HfZr2NbSe8 (space group I4/mmm) by MACE-MPA-0 (machine-learned potential) → wavenumber of the lowest-lying optical phonon at the Brillouin zone centre (negative if imaginary) -43.93 cm-1
Nb6Ti7 (space group R-3m) by PET-OMat-S (machine-learned potential) → wavenumber of the lowest-lying optical phonon at the Brillouin zone centre (negative if imaginary) -35.13 cm-1
Zr3W3Ir2 (space group Pmm2) by PET-MAD-S 1.6 (machine-learned potential) → wavenumber of the lowest-lying optical phonon at the Brillouin zone centre (negative if imaginary) 85.79 cm-1
ordered SnTe0.25S1.75 (space group P3m1) by LDA → wavenumber of the lowest-lying optical phonon at the Brillouin zone centre (negative if imaginary) 67.40 cm-1
Zr7Rh6 (space group R-3m) by MACE-MPA-0 (machine-learned potential) → wavenumber of the lowest-lying optical phonon at the Brillouin zone centre (negative if imaginary) 60.12 cm-1
CoPtAgAl3 (space group I4/mmm) by PBEsol → wavenumber of the lowest-lying optical phonon at the Brillouin zone centre (negative if imaginary) 67.19 cm-1
C14H10N2 (space group P21/c) by r2SCAN+D3(BJ) → wavenumber of the lowest-lying optical phonon at the Brillouin zone centre (negative if imaginary) 53.41 cm-1
KBe2BO3F2 (space group R32) by PBEsol → wavenumber of the lowest-lying optical phonon at the Brillouin zone centre (negative if imaginary) 77.46 cm-1, direction-averaged optical dielectric constant 2.221, polarization-averaged long-wavelength refractive index 1.490, ne − no -0.092; vs experiment: refractive index = 1.487 (at 400 nm, in the basal plane), size of the birefringence = 0.088 (at 400 nm, optically negative)
RhCu6Pt (space group P-6m2) by PBEsol → wavenumber of the lowest-lying optical phonon at the Brillouin zone centre (negative if imaginary) 68.31 cm-1
CaSr2PdO5 (space group Immm) by PET-MAD-S 1.6 (machine-learned potential) → wavenumber of the lowest-lying optical phonon at the Brillouin zone centre (negative if imaginary) -349.7 cm-1
Sn3ZnSe4 (space group R-3m) by PET-MAD-S 1.6 (machine-learned potential) → wavenumber of the lowest-lying optical phonon at the Brillouin zone centre (negative if imaginary) -60.59 cm-1
Ag8Zr (space group I4/mmm) by SevenNet-l3i5 (machine-learned potential) → wavenumber of the lowest-lying optical phonon at the Brillouin zone centre (negative if imaginary) 68.34 cm-1
Na2SnBr4 (space group Cmmm) by LDA → wavenumber of the lowest-lying optical phonon at the Brillouin zone centre (negative if imaginary) 38.89 cm-1
Al3PAs2 (space group I-4m2), lattice parameters set to Ga3PAs2 values by SevenNet-0+D3(BJ) (machine-learned potential) → wavenumber of the lowest-lying optical phonon at the Brillouin zone centre (negative if imaginary) 98.49 cm-1
Ga4GeSe3 (space group P2/c) by SevenNet-0 (machine-learned potential) → wavenumber of the lowest-lying optical phonon at the Brillouin zone centre (negative if imaginary) -58.26 cm-1
Mn3ZnGe2 (space group P6/mmm) by PBEsol → wavenumber of the lowest-lying optical phonon at the Brillouin zone centre (negative if imaginary) 31.85 cm-1